[PBE+D3(BJ)] PtAsBr [P3m1], ultrathin sheet, 3 monolayers: energy of cleavage = 0.50 J m-2
[SCAN] InAs, thin (110)-oriented layer, thickness ~11 Å, Sb replacing the outermost As atoms: valence band maximum below the vacuum level = 4.58 eV
[GGA-PBE] NbN, thin (10-10)-oriented layer, thickness ~8 Å, Hf replacing the outermost Nb atoms: electronic density of states near the Fermi level (within about 0.2 eV) = 0.375 states/eV per atom
[GGA-PBEsol] HgSnN₂ [R3m]: V/N = 16.2 Å3/atom
[GGA-PBEsol] ordered Mg₀.₅Cd₀.₅Cr₂Se₄ [F-43m]: hole effective mass (harmonic mean over directions) = 1.631 m₀, maximum site-projected spin moment = 2.823 Bohr magnetons, mixing energy relative to CdCr₂Se₄ and MgCr₂Se₄ in the Fd-3m structure = -0.173 meV atom⁻¹
[DFT-LDA] hexagonal GeSb₂Te₄ [R-3m], ultrathin sheet, 1-layer: calculated VBM–CBM gap = 0.69 eV
[GGA-PBE] PbBrI [R3m], ultrathin sheet, 1-layer (remark: doubtful): electron affinity χ = 3.80 eV
[DFT-LDA] zincblende SnC: calculated VBM–CBM gap = 1.24 eV
[HSE] Al₃P₂As [P3m1], (11-20) facet, 3.9 Å thick film: calculated lowest direct bandgap = 3.033 eV
[GGA-PBE] InGaAlAs₃ [Cm], (010) facet, 8.3 Å thick film: surface energy γ = 0.54 J m-2
[HSE06@PBE] α-GeSe, ultrathin sheet, 1-layer: calculated lowest direct bandgap = 1.633 eV [experiment: GeSe (Pnma): smallest direct gap = 1.52 eV (nanostructure, 4 layers, diffuse reflectance)]
[r²SCAN] Al₃PAs₂ [Cm], neutral P self-interstitial (Pᵢ), relative to the pure elements, supercell of 36 atoms (remark: doubtful: it includes the strain energy of another functional's geometry): defect formation enthalpy ΔHf = 3.09 eV
[GGA-PBEsol] damiaoite (PtIn₂), neutral Pt-on-In antisite (Pt_In), 24-atom host supercell, In-rich regime: defect formation enthalpy ΔHf = 2.19 eV
[GGA-PBEsol] Nb₄C₂PS [P-6m2], neutral S vacancy defect (v_S), biaxial ε∥ = +2.4% on (0001), 32 atoms/cell: electronic density of states near the Fermi level (within about 0.4 eV) = 0.402 states/eV per atom
[DFT-LDA] LiGaO2 [I41/amd], (001) surface, 8.5 Å film: electron affinity χ = 4.48 eV
[GGA-PBE] FePd [R-3m], (11-20) facet, 9.5 Å thick film: work function φ = 4.37 eV